Simulation summary

When HfNbAu in P4/nmm, tetragonal is calculated with MS0, the density of states within about 0.2 eV of the Fermi level is 0.766 states/eV per atom. When the (11-20) facet of Co2NiAl4 in R3m, rhombohedral (6.8-Å-thick slab) is calculated with r2SCAN, the density of states within about 0.2 eV of the Fermi level is 0.501 states/eV per atom, the spin polarisation near the Fermi level is -5.01 % and the largest spin moment on one atom is 1.729 μB. We ran PBEsol on the (100) surface of NbRhNi2 in Pmmn (8.5 Å film) and found that its density of states within about 0.2 eV of the Fermi level is 0.886 states/eV per atom. We ran rVV10 on W5As4 in I4/m, tetragonal and found that its density of states within about 0.2 eV of the Fermi level is 0.403 states/eV per atom. When Ir3PtAl4 in P4/mmm, tetragonal is calculated with MS-PBEl, the density of states within about 0.2 eV of the Fermi level is 0.191 states/eV per atom. When CaZn in Pm-3m, cubic is calculated with r2SCAN-L, the density of states within about 0.2 eV of the Fermi level is 0.669 states/eV per atom and the mean Fermi velocity is 6.467 10⁵ m/s. We ran r2SCAN on the (001) facet of Ni5GeAs2 in Immm, orthorhombic (5.6-Å-thick slab) and found that its density of states within about 0.2 eV of the Fermi level is 0.910 states/eV per atom. Experimentally, Ni3Al (Pm-3m) has an ordered moment of 0.075 μB (cubic Cu3Au type (L1_2), for Ni, magnetisation). We ran PBEsol+SOC on gamma′-Ni3Al in Pm-3m, cubic and found that its density of states within about 0.2 eV of the Fermi level is 0.920 states/eV per atom, its largest spin moment on one atom is 0.237 μB and its largest orbital moment on one atom, in size is 0.016 μB.